bismuth trioxide (Fd-3m, #227)
functional: rev-vdW-DF2
average volume per atom: 18 Å³ per atom
observed: Bi2O3 (P-421c): volume 16.88 Å³/atom (diffraction)

InGaAlP3 (P3m1, #156)
functional: PBE0
calculated E_g (direct): 2.461 eV

PdTa2P3F3 (Cm)
functional: r2SCAN+rVV10
average volume per atom: 16 Å³ per atom

W4As3Te2Cl3 (Pm, #6)
functional: PBE+D3(BJ)
Cl-site bond length averaged over the 3 nearest neighbours: 2.667 Å

Ni2GeSi (P21), +2.4% biaxial strain in the (001) plane
functional: MACE-MPA-0 (machine-learned potential)
average volume per atom: 12 Å³ per atom

mercury(II) sulfide (P63mc, #186), -1% uniaxial strain parallel to [11-20]
functional: GGA-PBEsol
a: 4.167 Å
lattice constant c: 34.03 Å
density: 7.606 g/cm3
mean nearest-neighbor separation: 2.543 Å
min. Hg–1NN distance: 2.542 Å
maximum first-shell bond length around mercury: 2.549 Å
observed: unstrained HgS (cinnabar, P3121): density 8.176 g/cm³ (298 K, artificial)

Ba2ZrTiO6 (P4/mmm, #123), under biaxial strain of -1.6% in the (100) plane
functional: PET-OMat-S (machine-learned potential)
average volume per atom: 14 Å³ per atom

TaW4CN4 (P-6m2, #187)
functional: GGA-PBEsol
remark: doubtful: it includes the strain energy of another functional's geometry
formation energy: -0.5 eV per atom

MnCu7Sb4 (Amm2)
functional: SCAN
density of states within about 0.4 eV of the Fermi energy: 0.347 states/eV per atom
spin polarization around the Fermi energy: -14.08 %
highest spin magnetic moment among all atomic sites: 3.625 Bohr magnetons

Si4C3Ge (Pmm2, #25), pressure: 8 GPa
functional: DFT-LDA
average volume per atom: 12 Å³ per atom

Cd2Mg6S5Se3 (P3m1, #156), under biaxial strain of +1.5% in the (0001) plane
functional: GGA-PBEsol
average volume per atom: 25 Å³ per atom

LaBiAl2O6 (P4/mmm, #123)
functional: GGA-PBEsol
m_e*: 0.40 m0

W2VN3 (Pmn21), on the lattice of Nb2VN3
functional: GGA-PBE
density of states within about 0.4 eV of the Fermi energy: 0.555 states/eV per atom

NaBe2BO3F2 (R32, #155), pressure: 5 GPa
functional: HSE06@PBE
calculated bandgap energy: 8.9 eV

barium yttrium niobate (P4/mmm, #123), P4/mmm ordering, 33% unlike pairs
functional: GGA-PBE
relative energy E_rel (reference: Fm-3m ordering): 122.1 meV per atom

MoVSe4 (P-6m2, #187)
functional: r²SCAN
net spin moment: 0.2 Bohr magnetons per atom